Calculated properties

- NbW2C3 [P-62m], at 10 GPa: r2SCAN meta-GGA mean atomic volume 10.5 Å^3/atom
- WMo3N4 [P63mc], at 7.5 GPa: DFT (PBEsol) mean atomic volume 9.7 Å^3/atom
- A15 V3Si [Pm-3n], at 8 GPa: r2SCAN meta-GGA mean atomic volume 12.4 Å^3/atom; vs experimental value: V3Si (Pm-3n) at ambient pressure: volume = 13.30 Å³/atom (diffraction)
- h-BN [P63/mmc], at 1.5 GPa: rev-vdW-DF2 mean atomic volume 8.6 Å^3/atom; vs experimental value: BN (P63/mmc) at ambient pressure: volume = 9.04 Å³/atom (diffraction)